Computed values

With PET-OMAD-S (machine-learned potential), we obtain for AuCuSn2 in P-3m1 a bulk modulus K of 85 GPa. Calculations on a sheet of SnPt2S2Te3Se (-2.4% uniaxial strain along a shortest lattice vector) with PBE0@PBE yield a calculated bandgap of 2.11 eV. Calculations on LiNbO3-type LiTaO3 with PW91 yield an atomic volume of 10.9 Å³ per atom. In experiments on it, the volume is 10.57 Å³/atom (293 K, diffraction). Calculations on an isolated sheet of GeSc2Se4 with r2SCAN+rVV10 (remark: doubtful) yield a CBM depth below vacuum of 4.98 eV. Calculations on Ta2Nb2C3Si in R3m (+1.5% uniaxial strain along [0001]) with LDA yield an average DOS within approximately ±0.2 eV of the Fermi level of 0.503 states/eV per atom, an energy difference ΔE with respect to the unstrained lattice of 2.409 meV/atom and a σ_uniaxial (tensile > 0) of 4.378 GPa. With SevenNet-l3i5 (machine-learned potential), we obtain for SnSi5C6 in Cm (-3% biaxial strain in the (001) plane) an atomic volume of 10.8 Å³ per atom. With HSE06, we obtain for Al3InB2N6 in P1 a calculated lowest direct bandgap of 4.791 eV. With r2SCAN, we obtain for SiGe7 in Cm an atomic volume of 22.4 Å³ per atom. With LDA, we obtain for cubic SrTiO3 in Pm-3m (-0.75% biaxial strain in the (111) plane) a calculated bandgap of 1.78 eV. Measurements on unstrained SrTiO3 (Pm-3m) find a band gap of 3.2 eV (bulk). With PBE+D3(BJ), we obtain for SbNbBi2I2 in P-6m2 a heat of formation of 0.05 eV atom⁻¹. Calculations on SnPbSSe in Pm (-1.5% uniaxial strain along [010]) with rev-vdW-DF2 yield a conduction-band effective mass of 0.17 m_0. With MACE-MPA-0 (machine-learned potential), we obtain for Cu2CdSnO4 in C2/m a Hill-averaged shear modulus G_H of 30.09 GPa, an E_VRH of 81.52 GPa, a Poisson's ratio (Voigt–Reuss–Hill average) of 0.354, a polycrystalline longitudinal sound velocity of 4.740 km/s, a shear sound speed (polycrystalline) of 2.250 km/s and an elastic-constant Debye temperature T_D of 307.3 K. Calculations on RbSn2PCl6 in P4/mmm (+2.4% biaxial strain in the (100) plane, other dimensions held) with SCAN yield an average DOS within approximately ±0.2 eV of the Fermi level of 1.452 states/eV per atom. Calculations on NbWS4 in P-6m2 with rVV10 yield an atomic volume of 19.3 Å³ per atom. Calculations on InGaSe2 in R3m with PBE+D3(BJ) yield a wavenumber of the lowest-lying optical phonon at the Brillouin zone centre (negative if imaginary) of 44.24 cm⁻¹. Calculations on Si2CSn in Pmm2 with optB88-vdW yield a heat of formation of 0.46 eV atom⁻¹. With PET-OMAD-S+D3(BJ) (machine-learned potential), we obtain for B2NP in Cmm2 (at 6 GPa) an atomic volume of 10.6 Å³ per atom. Calculations on CrTeMoO9 in Amm2 with PBE yield a calculated lowest direct bandgap of 0.422 eV. With PET-MAD-S 1.6 (machine-learned potential), we obtain for breithauptite (NiSb) (+2% biaxial strain in the (0001) plane) an atomic volume of 17.5 Å³ per atom. When unstrained NiSb (P63/mmc) is measured, the volume is 17.28 Å³/atom (diffraction). With GFN1-xTB (tight binding), we obtain for Ti3VC2N2 in R-3m (-1.6% uniaxial strain along [0001]) an atomic volume of 8.8 Å³ per atom. With PBE, we obtain for ordered In1.5Ga0.5S3 in R3 (+1.5% uniaxial strain along [11-20], other dimensions held) an energy difference ΔE with respect to the unstrained lattice of 1.616 meV/atom and a σ_uniaxial (tensile > 0) of 1.665 GPa. Calculations on V3S4Se2 in P-3m1 (+1% uniaxial strain along [11-20]) with PBE+D2 (remark: doubtful) yield an average DOS within approximately ±0.2 eV of the Fermi level of 0.758 states/eV per atom. With r2SCAN, we obtain for Na2TaNbO6 in Fm-3m (+1% uniaxial strain along [110]) a calculated bandgap of 2.34 eV. With mBJ, we obtain for LaScO3 in P3m1 (at 16 GPa) (remark: doubtful) a conduction-band effective mass of 1.66 m_0. Calculations on cubic perovskite LaCoO3 with PBE yield an atomic volume of 11.3 Å³ per atom. When it is measured, the volume is 11.15 Å³/atom (diffraction). With MEAM (force field), we obtain for Co4Pd in Cmcm (+3% uniaxial strain along [100], other dimensions held) an energy difference ΔE with respect to the unstrained lattice of 12.91 meV/atom and a σ_uniaxial (tensile > 0) of 11.03 GPa. Calculations on PbTiCSn in P3m1 (at 8 GPa) with PBEsol yield an average DOS within approximately ±0.4 eV of the Fermi level of 0.552 states/eV per atom. Calculations on CaAgP in P-62m (+0.5% uniaxial strain along [0001]) with PBEsol+D3(BJ) yield a calculated bandgap of 0.00 eV. Calculations on HgZnTe2 in P-4m2 (-3% uniaxial strain along [001]) with PET-OMat-S (machine-learned potential) yield an atomic volume of 32.8 Å³ per atom. With PBEsol, we obtain for cubic Laves phase ScAl2 (at 6 GPa) an atomic volume of 16.8 Å³ per atom. With LDA, we obtain for AuAg2 in P-3m1 a DOS at E_F of 0.259 states/eV per atom and a Fermi-surface average of v_F of 13.18 10⁵ m/s. Calculations on Sr2MgWO6 in I4/m (-3% biaxial strain in the (001) plane) with PBE0 yield a calculated lowest direct bandgap of 5.338 eV. As measured, unstrained Sr2MgWO6 (I4/m) has a band gap of 3.6 eV (powder, diffuse reflectance).